Calculated properties

## CoGa2Al6 (space group P31m), neutral Al-on-Ga antisite, 54-atom cell, from the pure elements
HSE06 hybrid DFT results
remark: doubtful: it includes the strain energy of another functional's geometry
formation energy: 0.27 eV

## YWO4 (space group C2/c), (010) surface, 5.5 Å film
SG4 results
remark: doubtful: the cell's symmetry or starting geometry may have kept it from a lower structure
DOS within ~0.2 eV of EF: 0.710 states/eV per atom

## Pb₃SnS₄ (space group R-3m), neutral interstitial Sn (Snᵢ), 32-atom supercell
mBEEF results
theoretical energy gap between occupied and unoccupied states: 0.029 eV

## pyrite-type SiN₂
mBEEF results
theoretical max. energy gap near EF: 5.851 eV
theoretical energy gap between occupied and unoccupied states: 5.851 eV

## indium (In) (space group Im-3m)
PBEsol+SOC results
theoretical band-gap energy: 0.00 eV
experimental value: In (I4/mmm): band gap = 0 eV (a metal, no gap)

## Nb₂Co₂In(101) surface (space group P4/mbm), 5.6 Å slab
r2SCAN meta-GGA results
average nearest-neighbor distance ⟨dNN⟩: 2.424 Å
slab thickness between the outermost nuclei: 4.535 Å
shortest interatomic contact: 2.332 Å

## Fe₄Co₃Pd (space group I4/mmm)
PBEsol+DMFT results
largest paramagnetic-state d-shell local moment at long times: 2.307 Bohr magnetons
maximum equal-time d-shell moment: 2.624 Bohr magnetons

## Hf₂Cr₃Si (space group P6₃/mmc), Ge on the Si site (Ge_Si), dopant: Ge, 16.7%
GGA-PBEsol results
DOS within ~0.4 eV of EF: 0.895 states/eV per atom

## PdAu4Al (space group Amm2)
vdW-DF-cx results
DOS within ~0.2 eV of EF: 0.342 states/eV per atom

## Zr₄TiZn(110) surface (space group P4/mmm), 6.5 Å slab
SG4 results
DOS within ~0.2 eV of EF: 1.398 states/eV per atom

## La₂AgSi₃ (space group Fmmm), neutral vacancy on the La sublattice (V_La) (next to 2 Ag and 10 Si), 24-atom supercell
GGA-PBEsol results
DOS within ~0.4 eV of EF: 0.460 states/eV per atom

## NbMo₄(100) surface (space group I4/m), 7.1 Å slab
r2SCAN meta-GGA results
work function: 4.23 eV

## ScVCr₂O₆ (space group R3), Mg on the Cr site (Mg_Cr) (site 1 of 2), 1 out of 8
HSE06 hybrid DFT results
remark: doubtful
theoretical max. energy gap near EF: 1.268 eV

## La₂Cu₄AsP₃ (space group Amm2)
GGA-PBEsol results
theoretical band-gap energy: 0.00 eV

## Ge₅Te₆ (space group C2/m), neutral vacancy on the Te sublattice (V_Te) (site 2 of 3), 33-atom supercell
DFT-LDA results
DOS within ~0.4 eV of EF: 0.358 states/eV per atom

## In2GeS (space group I-42d), (110) surface, 8.5 Å film
sX-LDA results
ionization energy: 5.05 eV